Computed values

[HSE06] IrLa3O7 (Cmcm): mean atomic volume = 14.5 Å^3/atom
[MACE-MPA-0 (machine-learned potential)] AlZnDy (P-62m): mean atomic volume = 20.4 Å^3/atom
[r2SCAN+D4+SOC] Bi3La7N2 (Cmmm): mean atomic volume = 27.7 Å^3/atom
[PET-OMat-S (machine-learned potential)] MgCoO3 (R-3): mean atomic volume = 9.6 Å^3/atom
[PBEsol] BaZnOS (Pca21): mean atomic volume = 20.5 Å^3/atom [experiment: BaZnOS (Cmcm): volume = 19.47 Å³/atom (240 K, diffraction)]
[MACE-MPA-0 (machine-learned potential)] Pt4Ta4Si3Ge (Cm): mean atomic volume = 16.0 Å^3/atom
[r2SCAN] Ti3GeC (Cmcm): mean atomic volume = 13.8 Å^3/atom
[r2SCAN] hexagonal tantalum diboride: mean atomic volume = 9.1 Å^3/atom [experiment: volume = 8.90 Å³/atom (diffraction)]
[PET-MAD-S 1.6 (machine-learned potential)] Pd3Mg2Sb (P-3m1): mean atomic volume = 16.6 Å^3/atom
[PBEsol] Cu6Ba2P3 (P-62m): mean atomic volume = 19.0 Å^3/atom
[MACE-MPA-0 (machine-learned potential)] YbZnSn (P63mc): mean atomic volume = 23.3 Å^3/atom [experiment: volume = 23.32 Å³/atom (diffraction)]
[MACE-MPA-0 (machine-learned potential)] AuRuNb (Cmcm): mean atomic volume = 16.6 Å^3/atom
[PBEsol] KSnF3 (potassium trifluorostannate(II)) (R-3): mean atomic volume = 19.1 Å^3/atom [experiment: KSnF3 (P-1): volume = 19.00 Å³/atom (293 K, diffraction)]
[PET-MAD-S 1.6 (machine-learned potential)] RhLaBa2 (P4/nmm): mean atomic volume = 41.9 Å^3/atom
[PET-MAD-S 1.6+D3(BJ) (machine-learned potential)] scheelite yttrium lithium fluoride: mean atomic volume = 11.8 Å^3/atom [experiment: volume = 11.93 Å³/atom (diffraction)]
[PET-MAD-S 1.6 (machine-learned potential)] ordered Zn0.5Cd0.5Se (Pmn21): mean atomic volume = 26.0 Å^3/atom
[PBEsol] Co4LaCaP4 (P4/mmm): mean atomic volume = 14.4 Å^3/atom
[r2SCAN] CuPd6As (I4/mmm): mean atomic volume = 14.5 Å^3/atom
[r2SCAN] beta-strontium cyanamide (R-3m): mean atomic volume = 17.2 Å^3/atom [experiment: volume = 17.12 Å³/atom (293 K, diffraction)]
[PBEsol] Mo3TaTi4C6 (P1): mean atomic volume = 11.4 Å^3/atom
[SevenNet-0 (machine-learned potential)] AgCu3O4 (Fmmm): mean atomic volume = 12.1 Å^3/atom
[PBEsol] ZnGeTe (P3m1): mean atomic volume = 21.8 Å^3/atom
[PBEsol] CuGePS (R3m): mean atomic volume = 18.4 Å^3/atom
[SevenNet-l3i5 (machine-learned potential)] Ni4CoFe5 (P4/m) (remark: doubtful: it relaxed to a cell whose proportions differ from the given one's by over 8%): mean atomic volume = 11.3 Å^3/atom
[HSE06] FeNaFr2Cl6 (Fm-3m): mean atomic volume = 29.2 Å^3/atom
[PET-OMAD-S+D3(BJ) (machine-learned potential)] Sr2TeH2 (I4/mmm): mean atomic volume = 20.5 Å^3/atom
[HSE06] AlInAuAgTe4 (C2): mean atomic volume = 32.0 Å^3/atom
[r2SCAN] HfZr2S6 (P-3m1): mean atomic volume = 19.5 Å^3/atom
[vdW-DF2] RuPd5Pt3 (Imm2) (remark: doubtful: the cells may be in different spin or electronic states, so their differences needn't come from the stated change): mean atomic volume = 17.0 Å^3/atom
[PBEsol] AlIn5P4Sb2 (Cm): mean atomic volume = 27.4 Å^3/atom
[HSE06] Hg3ZnBeTe5 (P1): mean atomic volume = 30.9 Å^3/atom
[LDA] Co4FeSi3 (Cmmm) (remark: doubtful): mean atomic volume = 10.0 Å^3/atom